r²SCAN run on Cs₂NaP₇ (P1) finished: cell volume per atom = 31 A^3/atom
r²SCAN run on MoRhGeAs (Pmn21) finished: ΔHf = -0.3 eV/atom
HSE06 run on LiLuO₂ (P2/m) finished: magnetization M = 0.0 Bohr magnetons per atom
PBE run on HoPt (Pm-3m) finished: cell volume per atom = 21 A^3/atom
r²SCAN run on Ba2HfTcO6 (P4/mmm) finished: ΔHf = -3.0 eV/atom
HSE06 run on InAl(BO₃)₂ (R3̄) finished: calculated band gap = 6.0 eV
r²SCAN+D4 run on cuprostibite (dicopper antimonide) finished: cell volume per atom = 16 A^3/atom [measured: volume 16.28 Å³/atom (diffraction)]
r²SCAN run on SrIrSi (P4/nmm) finished: ΔHf = -0.8 eV/atom
r²SCAN+rVV10 run on CsBe3SeI5 (C2) finished: ρ_calc = 4.38 g cm⁻³, decomposition energy ΔEd (compound minus competing phases) = 41 meV/atom, energy of cohesion = 3.16 eV/atom
r²SCAN run on Sc₂NiSi₂ (Immm) finished: maximum local magnetic moment = 0.12 μ_B, μ_0M_s = 0.07 T, magnitude of the spin polarization at the Fermi level = 3 %, energy advantage of parallel spin alignment over the best alternative arrangement = 3 meV per magnetic atom
r²SCANh run on La₃AcN₂Te₃ (Cm) finished: calculated Eg (direct) = 2.09 eV, ρ_calc = 6.45 g cm⁻³, decomposition energy ΔEd (compound minus competing phases) = 56 meV/atom
r²SCAN+rVV10 run on Tl₂HgTe₄ (I4̄2d) finished: ρ_calc = 7.54 g cm⁻³, energy of cohesion = 2.37 eV/atom, total DOS at the Fermi energy = 0.02 per eV per atom
r²SCAN linear response, mean field run on SrFeVO₅ (C2/c), transition: Néel finished: Néel temperature in the mean-field approximation (linear response) = 791 K
r²SCAN run on CsCl-type calcium oxide finished: ΔHf = -2.7 eV/atom [measured: CaO (Fm-3m): formation enthalpy -635.09 kJ/mol]
HSEsol run on TlCu2Se2 (I4/mmm) finished: magnetization M = 0.0 Bohr magnetons per atom
r²SCAN+rVV10 run on 1T-hafnium diselenide finished: ρ_calc = 7.38 g cm⁻³, decomposition energy ΔEd (compound minus competing phases) = -212 meV/atom, energy of cohesion = 5.58 eV/atom [measured: density 7.46 g/cm³]
r²SCAN+rVV10 run on alpha-scandium oxyhydroxide finished: calculated band gap = 5.2 eV
r²SCAN run on CaMg₃VO₅ (R3m) finished: maximum local magnetic moment = 2.06 μ_B, μ_0M_s = 0.00 T, energy advantage of parallel spin alignment over the best alternative arrangement = -300 meV per magnetic atom
r²SCAN+rVV10 run on Ca₅Sb₂Te₃Cl₁₀ (R3̄m) finished: ΔHf = -2.1 eV/atom
r²SCAN run on Li₂AgPS₄ (I4̄2m) finished: ΔHf = -0.8 eV/atom
r²SCAN run on Cr₃S₈ (R3̄) finished: cell volume per atom = 18 A^3/atom
r²SCAN run on WNi₆Al (P4/mmm) finished: incompressibility = 231 GPa
r²SCAN run on Na₃AlF₆ (sodium hexafluoroaluminate) (Fm3̄m) finished: ρ_calc = 2.86 g cm⁻³, decomposition energy ΔEd (compound minus competing phases) = 68 meV/atom, energy of cohesion = 4.54 eV/atom [measured: density 2.77 g/cm³ (cubic, high-temperature cubic form, X-ray)]
r²SCAN+rVV10 run on MnCrTe2I (Pnma) finished: ρ_calc = 5.93 g cm⁻³, decomposition energy ΔEd (compound minus competing phases) = 32 meV/atom, energy of cohesion = 3.29 eV/atom
r²SCAN run on KCo₂F₇ (P2₁/c) finished: cell volume per atom = 14 A^3/atom
r²SCAN run on RbCoS₂ (Cmcm) finished: maximum local magnetic moment = 2.16 μ_B, μ_0M_s = 0.00 T, energy advantage of parallel spin alignment over the best alternative arrangement = -334 meV per magnetic atom
r²SCAN+U run on LiMnCl₃ (R3c) finished: ρ_calc = 2.73 g cm⁻³, decomposition energy ΔEd (compound minus competing phases) = 16 meV/atom
r²SCAN+rVV10 run on KCo2ScSe4 (P-3m1) finished: cell volume per atom = 23 A^3/atom
PBE run on Ca8Ni (Fm-3m) finished: magnetization M = 0.0 Bohr magnetons per atom
DD-r²SCANH with spin-orbit coupling run on RbMg₈Se₈Br (Amm2) finished: calculated band gap = 4.6 eV
PBE run on Ge(SeO₃)₂ (P2₁/c) finished: cell volume per atom = 15 A^3/atom
r²SCAN+rVV10 run on Ba₂MgAs₂O₆ (R3̄m) finished: ΔHf = -2.4 eV/atom